| compound | space group | method | calculated energy band gap [eV] | measured |
|---|---|---|---|---|
| Cs3 Nb2 O8 Sc1 | No. 164 | r²SCAN | 4.61 | - |
| Al3 Ni2 Ru1 Y3 | No. 189 | r²SCAN | 0.00 | - |
| orthorhombic beryllium silicon nitride | No. 33 | HSE06 | 6.50 | - |
| Cs1 Ge8 K3 Sn1 | No. 107 | r2SCANh | 1.73 | - |
| Hf1 In2 Rh1 Ru2 | No. 123 | r²SCAN | 0.00 | - |
| In1 S1 Se1 | No. 14 | HSE06 | 2.12 | - |
| O12 Pb1 Sr4 Ti3 | No. 4 | PBEsol | 2.07 | - |
| trigonal dititanium carbide | No. 166 | r²SCAN | 0.00 | - |
| W7C3 | P63 | r²SCAN | 0.00 | - |
| Bi1 Hf2 In1 O8 | No. 3 | r²SCAN | 2.00 | - |
| K2NiF4-type dibarium stannate | - | HSE06 | 4.37 | - |
| Tl2Ge2O7 | P21/c | an optimally tuned hybrid with spin-orbit coupling | 2.47 | - |
| Ca1 Ga1 Ge1 N3 | No. 9 | DD-RSH-CAM with spin-orbit coupling | 4.40 | - |
| alpha-cristobalite silicon dioxide | No. 92 | HSE06 | 7.50 | SiO2 (quartz, P3121): band gap 9.0 eV (approximate) |
| Hg3AlTe3Br3 | R3 | r2SCAN+rVV10 | 1.67 | - |
| Ca2 Hf3 Li1 O12 Y1 Zr1 | No. 76 | G0W0 with spin-orbit coupling | 6.71 | - |
| Nb2 O7 Sn2 | No. 12 | HSE06 | 2.52 | Nb2 O7 Sn2 (pyrochlore, Fd-3m): band gap 2.4 eV |
| strontium hexagallate magnetoplumbite | - | HSE06 | 3.99 | - |
| In2 N4 Sn1 Zn1 | No. 31 | HSE06 | 0.99 | - |
| Bi1 Sc1 Zr2 | No. 123 | r2SCAN+rVV10 | 0.00 | - |
| δ-molybdenum mononitride | No. 186 | HSE06 | 0.00 | band gap 0 eV (a metal, no gap) |
| pyrite-type zinc disulfide | - | HSE06 | 2.50 | band gap 2.7 eV |
| B2 Mo1 Ti2 | No. 127 | r²SCAN | 0.00 | - |
| MgV3O4 | I4/mmm | HSE06 | 2.85 | - |